| Compound | Symmetry | Case | Functional | Remark | Result | measured |
|---|---|---|---|---|---|---|
| Nb2TiWO8 | Cm | - | r2SCAN | - | calculated band gap 0.00 eV | - |
| AlIn3O8Zn2 | R-3m, rhombohedral | - | SevenNet-0 (machine-learned potential) | - | lowest optical phonon at the zone centre (negative if imaginary) 71.51 cm⁻¹ | - |
| Mo2ReS8Ti | P-6m2, hexagonal | - | LDA | - | volume 17.0 Å³/atom | - |
| AuNdPb | P63mc, hexagonal | - | MACE-MPA-0 (machine-learned potential) | without LO-TO splitting | highest zone-center phonon 126 cm-1 | - |
| cubic perovskite GeI3K | - | - | LDA | - | Poisson's ratio (Hill average) 0.272; longitudinal speed of sound in a polycrystal 3.097 km/s; transverse speed of sound in a polycrystal 1.734 km/s; elastic Debye temperature 171.0 K | - |
| MoTaW2 | C2/c, monoclinic | - | LDA | doubtful: it includes the strain energy of another functional's geometry | energy relative to the C2/m order with 44% unlike pairs 0.145 meV/atom | - |
| Cu2Ni | I4/mmm, tetragonal | - | LDA | - | mean Fermi velocity 4.858 10⁵ m/s | - |
| zinc-blende BP | F-43m, cubic | (110) biaxial strain, ε = -1.2% | GFN1-xTB (tight binding) | - | energy relative to the unstrained cell 4.356 meV/atom; mean in-plane stress, positive in tension -4.963 GPa | - |
| Li2TaSbO6 | R-3 | - | PBE | - | calculated band gap 2.94 eV | - |
| 1T-Te2Ti | - | at 4 GPa | PBE+D3(BJ) | - | calculated band gap 0.00 eV | Te2Ti (P-3m1) at ambient pressure: band gap = 0 eV (metallic, no gap) |
| fluoroperovskite CaCsF3 | - | (001) biaxial strain, ε = +3% | GW (G0W0 from PBE) | - | calculated smallest direct gap 9.945 eV | - |
| HfSSe | P-3m1, trigonal | - | PBE+D3(BJ) | - | density 7.016 g/cm³; mean distance to the nearest neighbour 2.601 Å; lattice constant a 3.654 Å; lattice constant c 11.85 Å; mean distance from the Hf site to its 6 nearest neighbours 2.601 Å | a = 3.682 Å (CdI2 type) |
| InAl2As3 | P3m1 | +2.4% uniaxial strain along [0001], other dimensions held | GFN1-xTB (tight binding) | without LO-TO splitting | highest zone-center phonon 337 cm-1 | - |
| O2PbSn | - | 2D sheet | PET-MAD-S 1.6 (machine-learned potential) | without LO-TO splitting | highest zone-center phonon 500 cm-1 | - |
| wurtz-stannite CdLi2S4Sn | - | - | LDA | - | hole mass (harmonic mean over directions) 0.714 m_e | - |
| hexagonal GaP | - | (0001) biaxial strain, ε = +1% | PBE | without LO-TO splitting | highest zone-center phonon 351 cm-1 | unstrained GaP (F-43m): highest zone-centre phonon = 366 cm⁻¹ (300 K, infrared reflectivity) |